First-principles data

At the DD-RSH-CAM with spin-orbit coupling level, PbBe2GeP4 (I-4, No. 82) shows a calculated DD-RSH-CAM Eg(min. direct) − Eg(fundamental) of 0.53 eV.

At the r2SCAN level, Ir3Ge (I4/mcm, No. 140) shows a formation energy of -0.10 eV atom⁻¹.

According to r2SCAN, GaPdZr4(1 0 0) surface (P4/mcc, No. 124) has a surface energy σ of 1.84 J/m².

At the r2SCAN level, Ni3Te2(1 0 0) surface (P2_1/m, No. 11) (no spin) shows a vacuum work function of 4.46 eV.

At the r²SCAN+rVV10 level, ThBaTe4 (C2/m, No. 12) shows a cell volume per atom of 35.3 Å³/atom.

According to r2SCAN, Ga4Co3Fe(1 0 4) surface (P4/mmm, No. 123) has a surface energy σ of 1.48 J/m².

According to PBEsol, Sc5S6 (C2/m) has a cell volume per atom of 18.3 Å³/atom.

At the r²SCAN+rVV10 level, Pb3SrS4 (P4/mmm, No. 123) shows a formation energy of -1.13 eV atom⁻¹.

According to MS2, Al10Pd2La (Fmmm, No. 69) has a formation energy of -0.44 eV atom⁻¹.

According to r2SCAN, Ru4V3Si (Im-3m, No. 229) has a formation energy of -0.46 eV atom⁻¹.

At the r2SCAN level, O_i in ZnY4Si3 (Pmm2, No. 25) shows a binding energy for single-O insertion of 4.92 eV, a ΔV on adding one O atom of 6.2 Å³ and a net cell magnetic moment change ΔM for one added O atom of -0.40 μB.

According to a search for surface states (r²SCAN), SnRhCuS4 (Imma, No. 74) (remark: may differ on a face or cut of like energy) has a calculated surface Eg with a semi-local functional of 0.00 eV.

According to r2SCAN, NdBO3 (P-1) has a cell volume per atom of 12.3 Å³/atom. As measured, it has a volume of 12.10 Å³/atom (293 K, diffraction).

At the r2SCAN level, Ba2TiO4 (I4/mmm) shows a cell volume per atom of 15.3 Å³/atom. In the lab, Ba2TiO4 (P21/c) shows a volume of 17.65 Å³/atom (diffraction).

According to an estimate of Ce³⁺'s light (r²SCAN+U ΔSCF and a learned potential's force constants, scaled to measurement), perovskite YLaO3 (site: Y) has an estimated Eem (Ce³⁺, 5d→4f) of 2.19 eV.

At the G₀W₀@r²SCAN level, NdK3As2S8 (C2/c, No. 15) (start: r²SCAN) (remark: 4f levels left out) shows a minimum direct G0W0 band gap (r2SCAN starting point) of 3.72 eV and a ΔEg (direct minus fundamental, G0W0 from r²SCAN) of 0.16 eV.

According to r2SCAN, SrCoAsH (P4/nmm) has a formation energy of -0.67 eV atom⁻¹.

According to r2SCAN, L12 Pd3Fe has a cell volume per atom of 14.4 Å³/atom.

At the r²SCAN+rVV10 level, Ba12Si3O5 (Ia-3d, No. 230) shows a formation energy of -1.53 eV atom⁻¹.

At the r²SCAN+U level, IrNiMg2O6 (R3, No. 146) shows a net magnetization of 0.10 μB/atom.

According to r²SCAN+rVV10, Ga15RhGe4Sb8Te4(0 0 1) surface (Cm, No. 8) has a surface energy σ of 0.69 J/m².

According to r2SCAN, half-Heusler CdCuSb has an energy cost of the most favourable interchange of two atoms of different species of 0.80 eV.

According to r²SCAN+Gutzwiller, Ti2Mn (I4/mmm) has a quasiparticle mass renormalisation m*/m_DFT within the Gutzwiller approximation (GA) of 1.08, a Sommerfeld coefficient γ per formula unit in the Gutzwiller approximation of 9.7 mJ/(mol K²) and a r.m.s. on-site magnetic moment per Cartesian component at the largest-moment site (Gutzwiller method) of 1.61 μB.

At the GW (G₀W₀@r²SCAN) level, Ca5Al2Si2N8 (Pbcn) shows a calculated band-gap energy of 4.73 eV.